{"compound": "CaCu2Si2", "space_group": "I4/mmm", "system": "at 16 gigapascals", "method": "v2-sregTM", "N(E) within ~0.2 eV of E_F [states/eV per atom]": 0.283}
{"compound": "Fe3CoN4", "space_group": "P-43m", "system": "+1% biaxial strain in the (001) plane", "method": "DFT (PBEsol)", "N(E) within ~0.2 eV of E_F [states/eV per atom]": 0.537, "total energy per atom referenced to zero strain [meV/atom]": 1.583, "mean in-plane stress σ_∥ (positive = tensile) [GPa]": 2.791}
{"compound": "NiAuIn", "space_group": "Imma", "system": "+1.6% uniaxial deformation along [010], cell otherwise fixed", "method": "r2SCAN meta-GGA", "N(E) within ~0.2 eV of E_F [states/eV per atom]": 0.421, "total energy per atom referenced to zero strain [meV/atom]": 1.687, "σ_uniaxial (tensile > 0) [GPa]": 2.069}
{"compound": "InGa2", "space_group": "I4/mmm", "system": "on the lattice of InSn2", "method": "vdW-DF3-opt1", "N(E) within ~0.2 eV of E_F [states/eV per atom]": 0.535, "Fermi velocity averaged over the Fermi surface [10⁵ m/s]": 8.732}
{"compound": "ordered Sr0.5Ca0.5Pt2Sb2", "space_group": "P4mm", "system": "+4.5% equibiaxial strain in (001)", "method": "rSCAN", "remark": "doubtful", "N(E) within ~0.2 eV of E_F [states/eV per atom]": 0.503}
{"compound": "La4Zn2Mg", "space_group": "R-3m", "system": "on the lattice of La4Zn2Al", "method": "WC", "N(E) within ~0.2 eV of E_F [states/eV per atom]": 1.225}
{"compound": "VZn5Ag2", "space_group": "I4/mmm", "method": "HSEsol", "N(E) within ~0.2 eV of E_F [states/eV per atom]": 0.289, "spin polarisation near the Fermi level [%]": -45.15, "max. atomic spin moment m_s [μ_B]": 1.729}
{"compound": "Sc2Al", "space_group": "P63/mmc", "system": "+0.5% equibiaxial strain in (10-10)", "method": "DFT (PBEsol)", "N(E) within ~0.2 eV of E_F [states/eV per atom]": 1.318, "total energy per atom referenced to zero strain [meV/atom]": 0.447, "mean in-plane stress σ_∥ (positive = tensile) [GPa]": 0.713}
{"compound": "Ti7Ni", "space_group": "Im-3m", "method": "WC", "N(E) within ~0.2 eV of E_F [states/eV per atom]": 1.989}
{"compound": "LiHf2Cl6", "space_group": "P-31m", "system": "at 2 GPa", "method": "r2SCAN meta-GGA", "N(E) within ~0.2 eV of E_F [states/eV per atom]": 0.766}
{"compound": "A15 Nb3Sn", "space_group": "Pm-3n", "system": "(110)-plane biaxial strain: -3%, cell clamped out of plane", "method": "DFT (PBEsol)", "remark": "doubtful: the cells may differ in a second way, such as a distortion that only some of them made, so their differences needn't come from the stated change", "N(E) within ~0.2 eV of E_F [states/eV per atom]": 1.276}
{"compound": "CsCl-type RhAl", "system": "-1% equibiaxial strain in (110)", "method": "TPSS", "N(E) within ~0.2 eV of E_F [states/eV per atom]": 0.288, "Fermi velocity averaged over the Fermi surface [10⁵ m/s]": 5.441, "total energy per atom referenced to zero strain [meV/atom]": 3.411, "mean in-plane stress σ_∥ (positive = tensile) [GPa]": -4.181}
{"compound": "LaSn", "space_group": "Cmcm", "system": "shear strain of +4.5% between the [100] and [010] directions", "method": "DFT-LDA", "N(E) within ~0.2 eV of E_F [states/eV per atom]": 0.799, "Fermi velocity averaged over the Fermi surface [10⁵ m/s]": 3.454}
{"compound": "MoPt3Si2", "space_group": "P4/mmm", "method": "optB88-vdW", "N(E) within ~0.2 eV of E_F [states/eV per atom]": 0.679}
{"compound": "PbCd2SnTe4", "space_group": "Pmmm", "method": "LDA (VWN)", "N(E) within ~0.2 eV of E_F [states/eV per atom]": 0.220}
{"compound": "hcp La", "space_group": "P63/mmc", "method": "HSE06 hybrid DFT", "N(E) within ~0.2 eV of E_F [states/eV per atom]": 1.508, "Fermi velocity averaged over the Fermi surface [10⁵ m/s]": 3.251, "Voigt–Reuss–Hill shear modulus [GPa]": 11.24, "VRH Young's modulus [GPa]": 29.38, "elastic modulus C11 [GPa]": 42.06, "elastic modulus C12 [GPa]": 14.66, "lab value": "La (4-layer polytype, P63/mmc): shear modulus 14.3 GPa (CRC handbook value); La (hcp, P63/mmc): Young's modulus 38.4 GPa"}